DFT results

YSc₃AlN₅ (Cm) by PBEsol => volume 11 Å³/atom
fcc tin by PBE => volume 28 Å³/atom [experiment: Sn (I41/amd): volume 27.05 Å³/atom (diffraction)]
ordered Sn₀.₂₅Si₀.₇₅ (R3m) by MACE-MPA-0 (machine-learned potential) => volume 24 Å³/atom
MoSeTe (P21/m) by PBE+D3(BJ) => volume 22 Å³/atom
zinc-blende CdSe (F-43m) by PBEsol => volume 28 Å³/atom [experiment: CdSe (P63mc): volume 28.05 Å³/atom (diffraction)]
aluminum (I4/mmm) by PBE => volume 16 Å³/atom [experiment: Al (Fm-3m): volume 16.60 Å³/atom (diffraction)]
MoReS2Se2 (Cm) by PBE+D3(BJ) => volume 18 Å³/atom
RbAuC2N2 (R-3) by PET-OMat-S (machine-learned potential) => volume 28 Å³/atom [experiment: RbAuC2N2 (C2/c): volume 22.07 Å³/atom (diffraction)]
Al₂CS (R3m) by PBE => volume 16 Å³/atom
ordered GeS₀.₅Se₀.₅ (Pmc2₁) by rev-vdW-DF2 => volume 22 Å³/atom
beta-germanium nitride (P6₃/m) by PBEsol => volume 12 Å³/atom
TiTaAlC (P3̄m1) by PBE => volume 14 Å³/atom
antiperovskite Ca3NBi (Pm-3m) by PET-OMAD-S+D3(BJ) (machine-learned potential) => volume 22 Å³/atom [experiment: volume 23.36 Å³/atom (diffraction)]
InAlPSb (Pm) by PBEsol => volume 27 Å³/atom
wurtzite InSb (P63mc) by PET-OMat-S+D3(BJ) (machine-learned potential) => volume 35 Å³/atom [experiment: InSb (F-43m): volume 33.98 Å³/atom (diffraction)]
rock-salt HfN (Fm-3m) by PBE => volume 12 Å³/atom [experiment: volume 11.53 Å³/atom (diffraction)]